Task: estimate the DFT-LDA result for ordered In0.5Al0.5N (R3m).
Answer: directionally averaged hole effective mass (harmonic mean) 0.372 m_0

Q: What does GGA-PBEsol give for wurtzite ZnS (P63mc) (-3% biaxial strain in the (0001) plane, other dimensions held)?
A: The directionally averaged hole effective mass (harmonic mean) is 0.436 m_0 and the ⟨σ∥⟩ (tension positive) is -6.430 GPa.
In experiments on unstrained ZnS (P63mc), the hole mass is 1.4 m_e (along c, top).

Task: estimate the RPBE result for 2H-carborundum (P6_3mc) (strained +1.5% in shear between [0001] and [11-20]).
Answer: directionally averaged hole effective mass (harmonic mean) 0.668 m_0, energy difference ΔE with respect to the unstrained lattice 1.129 meV/atom and shear stress σs 2.259 GPa
Measurements on unstrained SiC (6H, P63mc) find a hole mass of 1 m_e.

Q: What does GGA-PBE give for SrGaGeH (P3m1)?
A: The directionally averaged hole effective mass (harmonic mean) is 0.094 m_0.